## B2 VRu in Pm-3m
r²SCAN results
volume: 13.4 Å³ per atom
expt.: volume = 13.37 Å³/atom (diffraction)

## La3PdAl3Ge2 in P-62m, No. 189
r²SCAN results
volume: 22.9 Å³ per atom

## Ta2CoSi2 in C2/m, No. 12
r²SCAN results
volume: 13.9 Å³ per atom

## Rb5Au2OCl in Immm
r2SCAN+rVV10 results
volume: 35.6 Å³ per atom

## Tb2Pd2Pb in P4/mbm, No. 127
r²SCAN results
volume: 22.4 Å³ per atom
expt.: volume = 22.15 Å³/atom (diffraction)

## Mg4PdZn in I422, No. 97
r²SCAN results
volume: 18.9 Å³ per atom

## Y3Ir3Zn in Cmcm, No. 63
r²SCAN results
volume: 20.5 Å³ per atom

## Y2Ir3AuGa4 in P-4m2, No. 115
r²SCAN results
volume: 18.2 Å³ per atom

## NpOCl4 in I4/m, No. 87
r2SCAN+rVV10 results
volume: 25.9 Å³ per atom

## KAuNpSe3 in Cmcm, No. 63
r2SCAN+rVV10 results
volume: 26.6 Å³ per atom

## MgNiZn2 in I4/mmm, No. 139
r²SCAN results
volume: 13.6 Å³ per atom

## Mo2Ru3Ga in P4/mmm
r²SCAN results
volume: 14.2 Å³ per atom